First-principles data

LDA run on Zn5S2Se2Te in #160 finished: volume = 21 Å³ per atom
r2SCAN run on YInSe2 in #166 finished: hole mass (harmonic mean over directions) = 0.231 m_e
r2SCAN run on beta-Ti3Au finished: volume = 16 Å³ per atom; vs expt.: volume = 16.54 Å³/atom (diffraction)
PET-OMat-S (machine-learned potential) run on MnRuAuAl in #216 finished: lowest optical phonon at the zone centre (negative if imaginary) = 124.5 cm⁻¹
r2SCAN run on HgCd2Sn2Te5 in #44, on the lattice of HgPb2Sn2Te5 finished: density of states within about 0.2 eV of the Fermi level = 0.272 states/eV per atom
PBEsol run on D022 NbPd3 in I4/mmm finished: density of states within about 0.2 eV of the Fermi level = 0.468 states/eV per atom, mean Fermi velocity = 4.573 10⁵ m/s
rVV10 run on TiSnPtSe6 in #156, +3.6% biaxial strain in the (0001) plane finished: density of states within about 0.2 eV of the Fermi level = 0.384 states/eV per atom, energy relative to the unstrained cell = 22.50 meV/atom, mean in-plane stress, positive in tension = 3.977 GPa
PET-OMAD-S (machine-learned potential) run on PtSi in #129 finished: bulk modulus = 195 GPa
LDA run on Ba2AgCu in R3m finished: volume = 34 Å³ per atom
PBEsol run on Zr2NbCo2 in #71, +2.4% biaxial strain in the (001) plane finished: density of states within about 0.2 eV of the Fermi level = 0.872 states/eV per atom, energy relative to the unstrained cell = 16.06 meV/atom, mean in-plane stress, positive in tension = 6.475 GPa
PBEsol run on Hg2SnGeAs4 in #82 finished: lowest optical phonon at the zone centre (negative if imaginary) = 21.87 cm⁻¹
MACE-MPA-0 (machine-learned potential) run on CaPdGa6 in #123 finished: shear modulus (Hill average) = 21.99 GPa, Young's modulus (Hill average) = 58.52 GPa, elastic constant C11 = 83.26 GPa, elastic constant C12 = 32.63 GPa, elastic constant C13 = 49.03 GPa, elastic constant C33 = 98.37 GPa
PBEsol run on Sc2SeTe in C2/m finished: theoretical band gap = 0.0 eV
HSE06 run on Mn3Si in #221, on the lattice of Mn3Ge (remark: doubtful) finished: lowest optical phonon at the zone centre (negative if imaginary) = 153.3 cm⁻¹
HSE12s run on Hf5Zr3S4 in #8 finished: volume = 20 Å³ per atom
r2SCAN run on Mo2RhNi in #123 finished: resistivity times mean free path, ρλ (in the basal plane) = 8.302 10⁻¹⁶ Ω m², resistivity times mean free path, ρλ (along c) = 10.07 10⁻¹⁶ Ω m²